Formula  Space group  Case  Method  Remark  Result  experiment
HfTa5Mo4 (110) surface  P4/mmm  slab thickness = 6.8 Å  r2SCAN+rVV10  -  surface energy 2.99 J/m²  -
CuBC4N4  P-43m  Se substituting for N, 1 in 16  rMS-RPBEl  -  net spin moment of the cell 1 μB; largest spin moment on one atom 0.400 μB  -
LaGa2  Cmmm  point defect Y(La), 12.5% Y doping, -2.4% biaxial strain in the (11-20) plane  DFT (PBEsol)  -  density of states within about 0.4 eV of the Fermi level 0.585 states/eV per atom  -
LaY2Cu2Al7  C2/m  point defect La(Y)^{0}, 36-atom host supercell, chemical potentials taken from the elemental phases  SG4  doubtful: it includes the strain energy of another functional's geometry  defect formation energy 0.29 eV  -
Y2CoMnO6 (010) surface  P21/c  slab thickness = 5.6 Å  HSE06 hybrid DFT  -  calculated band gap 2.28 eV  -
Al2S3 (100) surface  C2/m  slab thickness = 7.4 Å  HSE06 hybrid DFT  -  calculated band gap 2.69 eV  bulk Al2S3 (P61): band gap = 4.1 eV
K2CdSiTe4 (100) surface  I-42m  slab thickness = 4.2 Å  DFT (PBEsol)  -  ionization potential 5.19 eV  -
RbLiPbCl6 (11-20) surface  P312  slab thickness = 9.9 Å  DFT-LDA  -  calculated band gap 0.44 eV  -
Sn2Ge2STe3  R3m  -  r2SCAN meta-GGA  -  lattice constant a 4.233 Å; lattice constant c 44.37 Å  -
Zr3Nb5C4N4  P1  point defect V(Zr)^{0} (next to 4 C and 2 N), simulation box of 32 atoms  r2SCAN+SOC  -  density of states within about 0.4 eV of the Fermi level 0.330 states/eV per atom  -
InGaZnO4  R3m  point defect Lu(In), 1 out of 4  r2SCAN meta-GGA  -  calculated widest gap near the Fermi level 2.037 eV; calculated gap between filled and empty levels 2.037 eV  undoped InGaZnO4 (phase not stated): band gap = 3.4 eV
CdPbAsSb  Cm  -  r2SCAN meta-GGA  -  bulk modulus 41 GPa  -
LiCaSb  Pnma  (001) surface, 8.2 Å film  DFT (PBEsol)  -  electron affinity 1.99 eV  -
Al5Ga3P2Sb6  Pm  -  r2SCAN meta-GGA  -  density 4.368 g/cm³; mean distance to the nearest neighbour 2.549 Å; lattice constant a 7.340 Å; lattice constant b 4.242 Å; lattice constant c 14.09 Å; β of the conventional cell 100.0 °  -
LaRhSn3  I4mm  -  r2SCAN meta-GGA  -  lattice constant a 4.784 Å; lattice constant c 10.96 Å  -
Zr2Sn2S7Se  Pm  freestanding sheet, 1L  PET-MAD-S 1.6+D3(BJ) (machine-learned potential)  -  energy of formation -1.11 eV per atom  -
NbW2 (10-10) surface  P-3m1  slab thickness = 7.8 Å  DFT (PBEsol)  -  work function 4.03 eV  -
YVO4  I41/amd  point defect Hf(Y), 1 out of 6  DFT (PBEsol)  -  calculated widest gap near the Fermi level 2.853 eV; calculated gap between filled and empty levels 0.000 eV  YVO4 (I41/amd): optical gap = 3.78 eV (at an unstated temperature, by optical absorption, on a single crystal)
Hf2ZrSeTe5  P3m1  point defect Nb(Hf) (next to 6 Te), 1 out of 8  r2SCAN+rVV10  doubtful: it includes the strain energy of another functional's geometry  substitution energy 1.65 eV  -
CdSn2O2Br2  C2/m  freestanding sheet, 3L  r2SCAN-L  -  electron affinity 3.53 eV  -
ordered Ge0.375Si0.625  P-4m2  point defect Al(Si) (next to 2 Ge and 2 Si), 1 out of 20  DFT-LDA  -  calculated widest gap near the Fermi level 0.310 eV; calculated gap between filled and empty levels 0.000 eV  -
MgRhCuSn  F-43m  -  vdW-DF-cx  doubtful: it includes the strain energy of another functional's geometry  energy of formation -0.30 eV per atom  -
TaPd2 (001) surface  I4/mmm  slab thickness = 4.2 Å  r2SCAN meta-GGA  -  density of states within about 0.2 eV of the Fermi level 1.167 states/eV per atom  -
In3AlN3As  Pm  P substituting for As, 1 in 4  r2SCAN+D3(BJ)  doubtful: the cells may differ in a second way, such as a distortion that only some of them made, so their differences needn't come from the stated change  density of states within about 0.4 eV of the Fermi level 0.052 states/eV per atom  -